Simulation summary

## TlAg$_2$RbSe$_2$ [No. 164]
GAM results
volume: 32 Å3/atom

## Ti5Al6 [Cmmm]
r²SCAN results
volume: 16 Å3/atom

## scheelite-type zirconium germanate, (001) biaxial strain, ε = -1%
HSE results
volume: 10 Å3/atom
expt.: unstrained ZrGeO4 (I41/a): volume = 10.41 Å³/atom (diffraction)

## carbon ditelluride (CTe$_2$) [No. 136], at 2 gigapascals
rVV10 results
volume: 30 Å3/atom

## LaCdSrBaTe$_4$ [No. 10]
HISS results
volume: 36 Å3/atom

## PdCuMg$_4$Ge$_2$ [No. 187], under uniaxial strain of -1% in the [1$\bar{1}$00] direction
r²SCAN results
volume: 18 Å3/atom

## Sn$_2$Ge$_2$SeTe$_3$ [No. 6], under uniaxial strain of +1.6% in the [010] direction
rev-vdW-DF2 results
volume: 29 Å3/atom

## ilmenite cadmium titanium oxide
GGA-PBEsol results
volume: 12 Å3/atom
expt.: volume = 11.85 Å³/atom (diffraction)

## V$_2$Ti$_2$C$_3$ [No. 160], at 6 gigapascals
GFN1-xTB (tight binding) results
volume: 10 Å3/atom

## GeSiC$_2$ [No. 160], at 3 gigapascals
rev-vdW-DF2 results
volume: 12 Å3/atom

## Sn$_3$Nb$_2$Ge [No. 43], under uniaxial strain of -1.2% in the [001] direction
r²SCAN results
volume: 21 Å3/atom

## SrSO [No. 44]
AM05 results
volume: 21 Å3/atom

## SnSSe [No. 26]
HSE06+D3 results
volume: 25 Å3/atom

## Ag4Ir5 [I4/mmm]
r²SCAN results
volume: 16 Å3/atom

## CdIn2GeSb4 [I-42m]
MACE-MPA-0 (machine-learned potential) results
volume: 34 Å3/atom

## Al$_6$MnBa [No. 123]
DFT-LDA results
volume: 20 Å3/atom